| compound | symmetry | case | experimental value | theory | volume [A^3/atom] |
|---|---|---|---|---|---|
| tetragonal CuZn2GaTe4 | I-42m, #121 | - | - | optB88-vdW | 28.8 |
| hexagonal NaLa2C3O9F | P-6m2, #187 | - | - | DFT-LDA | 11.6 |
| monoclinic AuGeAs2 | C2/m, #12 | - | - | AM05 | 19.5 |
| trigonal Al3NPAs | P3m1, #156 | pressurized to 8 GPa | - | TPSS | 16.5 |
| Mg2Zn3S2SeTe2 | Cm | - | - | PET-OMat-S (machine-learned potential) | 25.8 |
| tetragonal La2MgZnN | P4/mmm, #123 | pressurized to 1.5 GPa | - | HISS | 22.3 |
| tetragonal Ta3Cr | P4/mmm, #123 | -2% (100) biaxial strain | - | HSE06 hybrid DFT | 16.2 |
| cubic Cs2O (cesium oxide) | Fm-3m, #225 | - | Cs2O (R-3m): volume 33.10 Å³/atom (diffraction) | r2SCAN meta-GGA | 31.2 |
| rhombohedral Ti2B | R3m, #160 | - | - | DFT (PBEsol) | 12.9 |
| trigonal LaScNi2Al2 | P-3m1, #164 | - | - | DFT-LDA | 17.8 |
| rhombohedral CaYSeS | R3m, #160 | - | - | optPBE-vdW | 23.6 |
| NiAs-type magnesium selenide | P6_3/mmc, #194 | -0.75% (0001) biaxial strain | - | AM05 | 20.6 |